DFT results

1. cubic SrTiO3 in Pm-3m, (110) in-plane biaxial strain of +2.4%: PET-OMAD-S (machine-learned potential) frequency of the lowest Γ-point optical mode (negative values denote imaginary frequencies) -191.5 cm⁻¹
2. HfTiS2Se2, two-dimensional structure: PBEsol+SOC (remark: doubtful) work function 5.46 eV
3. AlGa3O6 in R3, (0001) in-plane biaxial strain of +1.5%: PBE conduction-band effective mass 0.24 mₑ
4. Pb2SSe in R-3m, uniaxial [1-100] strain of -1%: LDA energy relative to the unstrained structure 0.545 meV atom⁻¹, uniaxial stress (tension positive) -0.616 GPa
5. Mn5FeGe2 in Amm2, +1.5% shear strain between [100] and [010]: PBEsol magnetic moment 1.15 μB per atom
6. GaAl3AsSb3 in Cm, +1% biaxial strain in the (100) plane: GLLB-SC conduction-band effective mass 0.09 mₑ
7. NiAs-type PtPb, (10-10) in-plane biaxial strain of +1%: PBE volume per atom 23.2 Å3/atom; vs measured: unstrained PtPb (P63/mmc): volume = 21.49 Å³/atom (diffraction)
8. BaSn2P2 in I4/mmm: PET-MAD-S 1.6 (machine-learned potential) frequency of the lowest Γ-point optical mode (negative values denote imaginary frequencies) 24.13 cm⁻¹
9. Sn3Se2Te in P-3m1, +0.75% biaxial strain in the (0001) plane: PBE volume per atom 29.5 Å3/atom
10. perovskite SrTaNO2 in I4/mcm, +2.4% biaxial strain in the (001) plane: PBEsol volume per atom 13.3 Å3/atom
11. In2GaAlN4 in Cm, +1.5% uniaxial strain along [100]: BLYP conduction-band effective mass 0.11 mₑ
12. Na12Au2CuAgO8 in Amm2, -2% biaxial strain in the (001) plane: PBE distance from oxygen to the furthest atom in its first coordination sphere 2.462 Å, strain component in the direction normal to (001) 0.940 %
13. CuSbTe2 in R3m: r2SCAN theoretical band gap 0.00 eV
14. CuCdGaO3 in P3m1, at 4 GPa: PBEsol (remark: doubtful: the average over energy may be far from the value at the Fermi level itself, and can even change the other way) DOS within ~0.2 eV of E_F 0.572 states/eV per atom
15. Cu2HgO4 in I41/amd: LDA calculated density 7.889 g cm⁻³, avg. NN distance r_NN 1.880 Å, unit-cell edge length a 5.434 Å, cell parameter along the c axis 11.17 Å, average distance from the Hg site to its 4 nearest neighbors 2.203 Å
16. C, sheet, +2.25% uniaxial strain in its plane, at right angles to a shortest lattice vector, other dimensions held: AIREBO (force field) energy relative to the unstrained structure 13.16 meV atom⁻¹, uniaxial stress as force per unit width (positive for tension) 7.413 N/m
17. Hf2CN in R-3m, (0001) in-plane biaxial strain of +1%: PBEsol strain component in the direction normal to (0001) -0.606 %
18. Co3NiSi8 in Cmmm, uniaxial [010] strain of -2%: MACE-MPA-0 (machine-learned potential) volume per atom 13.0 Å3/atom
19. Ta3NbC4 in I4/mmm, uniaxial [100] strain of -0.75%: PET-MAD-S 1.6 (machine-learned potential) energy relative to the unstrained structure 1.261 meV atom⁻¹, uniaxial stress (tension positive) -4.727 GPa
20. WMoO6 in P4cc, (001) in-plane biaxial strain of +1%: LDA (remark: doubtful: it includes the strain energy of another functional's geometry) energy relative to the unstrained structure 3.155 meV atom⁻¹
21. ScGaAl2N4 in P3m1: PBE theoretical band gap 2.92 eV
22. CsNdTe2 in R-3m: WC (remark: not the ground state) magnetic moment 0.75 μB per atom
23. WReSnSe6 in Cm, (001) plane strained biaxially by +2%, remaining dimensions unchanged: PBE+D3(BJ) (remark: doubtful) DOS within ~0.2 eV of E_F 0.351 states/eV per atom
24. NbS2 in P63/mmc, in the NbSe2 lattice: rev-vdW-DF2 theoretical band gap 0.00 eV; vs measured: unstrained NbS2 (P63/mmc): band gap = 0 eV (a metal, no gap)
25. Ga2AlN3 in P63mc, (10-10) in-plane biaxial strain of -1%: PBEsol volume per atom 10.9 Å3/atom
26. TlGeI3 in R3m: LDA orientationally averaged effective hole mass (harmonic average) 0.244 mₑ
27. trigonal Se in P3221, at 6 GPa: r²SCAN+D3(BJ) volume per atom 21.9 Å3/atom; vs measured: Se (P3221) at ambient pressure: volume = 27.10 Å³/atom (diffraction)
28. HfTiO4 in Pc: PBE average distance from the Ti site to its 7 nearest neighbors 2.140 Å
29. Bi2SbAsSe3Te3, two-dimensional structure, in-plane strain: +1%, biaxial: PBE theoretical band gap 0.66 eV
30. BiTeCl in P63mc, -1% biaxial strain in the (0001) plane: PBE+D3(BJ) strain component in the direction normal to (0001) 1.078 %
31. CrVSe4 in Imma: r2SCAN (remark: doubtful: it includes the strain energy of another functional's geometry) formation energy -0.71 eV atom⁻¹
32. SnGeSSe3 in Pm, (001) in-plane biaxial strain of +1.6%: PBE+D3(BJ) energy relative to the unstrained structure 4.144 meV atom⁻¹, mean in-plane normal stress in the tension-positive convention 1.770 GPa